First-principles data

crystal, space group, system, theory, result, experiment
gamma-TiCu, P4/nmm, at 8 GPa, PET-MAD-S 1.6 (machine-learned potential), volume 13.4 Å^3/atom, TiCu (P4/nmm) at ambient pressure: volume = 14.22 Å³/atom (diffraction)
tetragonal copper gallium diselenide (CuGaSe2), P4/mmm, -, MACE-MPA-0 (machine-learned potential), ΔH_f -0.23 eV per atom, "CuGaSe2 (I-42d): formation enthalpy = -316.6 kJ/mol, or -0.8203 eV/atom"